Nd1 O6 Ra2 Ta1 (Fm-3m) / r2SCAN / volume per atom 16.4 Å3/atom
InSe (I4/mmm) / r2SCAN+rVV10 / volume per atom 24.6 Å3/atom
Al2 Si1 Te1 (I-42d) / r2SCAN / volume per atom 26.4 Å3/atom
LaSc15Mo8O48 (Fmm2) / r2SCANh / volume per atom 11.8 Å3/atom
DyMnOs (Cmcm) / r2SCAN / volume per atom 17.8 Å3/atom
Lu1 Nb1 O6 Sr2 (P21/c) / HSE06 / volume per atom 13.7 Å3/atom
Hf3 N1 Zr1 (Cm) / LDA / volume per atom 17.8 Å3/atom
D022 TaPd3 (I4/mmm) / r2SCAN / volume per atom 15.2 Å3/atom; vs lab value: volume = 15.01 Å³/atom (diffraction)
Dy1 Er3 (P63/mmc) / r2SCAN / volume per atom 31.4 Å3/atom
germanium ditelluride (P-3m1) / vdW-DF-cx / volume per atom 27.1 Å3/atom
Mg2 P4 Pb1 Sn1 (I-4) / r2SCAN / volume per atom 25.7 Å3/atom
N4 Ta1 Ti3 (Pm-3m) / r2SCAN / volume per atom 9.8 Å3/atom
Ge7 O32 Ru1 Sr16 (P1) / r2SCANh / volume per atom 14.9 Å3/atom
Bi4Ti3O12 (Cc) / r2SCAN / volume per atom 12.9 Å3/atom; vs lab value: Bi4Ti3O12 (Fmmm): volume = 12.97 Å³/atom (diffraction)
ordered Sr0.5Ca0.5Cd2 (Imm2) / r2SCAN / volume per atom 27.6 Å3/atom
Lu1 O3 Y1 (P63/mmc) / r2SCAN / volume per atom 14.6 Å3/atom